A (010)-oriented surface of Hf<sub>2</sub>ZrTi<sub>2</sub>N<sub>5</sub> [Imm2] (slab thickness = 4.4 Å) was studied in DFT (PBEsol), where its work function Φ equals 2.9 eV.
Li2SrPbN2 [Fmmm] was studied in PET-OMat-S (machine-learned potential), where its formation energy from the elements equals -0.2 eV atom⁻¹.
Within r2SCAN meta-GGA, Zr<sub>2</sub>Ag [I4/mmm] is found to have an atomic volume of 21 Å^3/atom. Experimentally, it has a volume of 21.08 Å³/atom (diffraction).
A (100)-oriented surface of beta-Sn (slab thickness = 14.5 Å) was studied in PET-OMat-S (machine-learned potential), where its E<sub>surf</sub> equals 0.4 J/m². Experimentally, Sn (I41/amd) has a mean surface energy of 0.685 J/m² (in Sn vapour, wire stretching).
Ga<sub>7</sub>Te<sub>10</sub> [R32] was studied in HSE06@PBE (remark: doubtful: the step to a band edge, which was taken from another method's bands, may not hold here), where its computed maximum gap around the Fermi energy equals 1.597 eV and its computed energy of the lowest unoccupied state relative to the highest occupied state equals 1.597 eV.
Within DFT (PBEsol), a niobium dopant on a tungsten site (site 5 of 5) in W<sub>5</sub>Ge<sub>2</sub>Si<sub>8</sub> [I4mm] (with 20% niobium) is found to have a lattice parameter along the a axis of 3.230 Å, a c-axis length of 39.88 Å, an average distance from the dopant site to its 10 nearest neighbors of 2.686 Å and a change in average atomic volume of 1.350 %.
Within r2SCAN+D3(BJ), Pt2Se3Te [P3m1] is found to have a lattice parameter along the a axis of 3.822 Å and a c-axis length of 10.24 Å.
A (10-11)-oriented surface of RuIr [P-3m1] (slab thickness = 9.1 Å) was studied in r2SCAN meta-GGA, where its density of electronic states g(E) within roughly 0.2 eV on either side of the Fermi level equals 1.198 states/eV per atom.
A two-dimensional crystal of Ga<sub>6</sub>Se<sub>3</sub>Te<sub>2</sub>S was studied in revPBE (remark: doubtful), where its ionisation energy equals 5.5 eV.
A neutral titanium-on-tin antisite defect (site 1 of 2) in TiSn<sub>3</sub>O<sub>8</sub> [C222] (36-atom host supercell) was studied in r2SCANh, where its computed maximum gap around the Fermi energy equals 3.822 eV and its computed energy of the lowest unoccupied state relative to the highest occupied state equals 3.822 eV.
A (110)-oriented surface of HfTa<sub>2</sub>Mo<sub>2</sub>C<sub>5</sub> [C2/m] (slab thickness = 11.9 Å) was studied in r2SCAN+D3(BJ), where its computed bandgap energy equals 0.0 eV.
Within DFT (PBEsol), cubic GeTe (remark: doubtful: the cell's symmetry or starting geometry may have kept it from a lower structure) is found to have a computed bandgap energy of 0.2 eV. When GeTe (R3m) is measured, the optical gap is 0.8 eV (crystalline, approximate absorption edge, probably Burstein-shifted above the true gap).